DFT results

## NaCl-type gallium mononitride, -4.5% biaxial strain parallel to (001)
GFN1-xTB (tight binding) results
volume: 10.4 Å³ per atom
lab value: unstrained GaN (P63mc): volume = 11.52 Å³/atom (diffraction)

## hexagonal La4P2S3 [P-6m2]
PBEsol results
volume: 28.4 Å³ per atom

## monoclinic ordered WS1.25Se0.75 [Pm], +1% biaxial strain parallel to (001)
PBE+D3(BJ) results
volume: 18.6 Å³ per atom

## rhombohedral ordered CsCl0.5I0.5 [R-3m]
MACE-MPA-0 (machine-learned potential) results
volume: 51.1 Å³ per atom

## hexagonal Au4InBi [P-6m2]
PBEsol results
volume: 20.1 Å³ per atom

## W2O3Te3 [Cmmm]
PBEsol results
volume: 23.1 Å³ per atom

## monoclinic Ag3Cu3Sn2 [Pm], -1% biaxial strain parallel to (001)
PET-OMat-S (machine-learned potential) results
volume: 17.1 Å³ per atom

## rhombohedral ordered In0.4Ga0.6As [R3m]
GFN1-xTB (tight binding) results
volume: 24.8 Å³ per atom

## Al3GaAs4 [P3m1]
MACE-MPA-0 (machine-learned potential) results
volume: 23.6 Å³ per atom

## tetragonal bismuthyl bromide, -0.75% strain applied along the [100] axis
MACE-MPA-0+D3(BJ) (machine-learned potential) results
volume: 20.6 Å³ per atom
lab value: unstrained BiOBr (P4/nmm): volume = 20.64 Å³/atom (diffraction)

## rhombohedral Mg2AsCl [R3m], +1.5% biaxial strain parallel to (0001)
PBEsol results
volume: 26.1 Å³ per atom

## orthorhombic PdNiGe2 [Pmc21], -3% biaxial strain parallel to (001)
r2SCAN results
volume: 14.4 Å³ per atom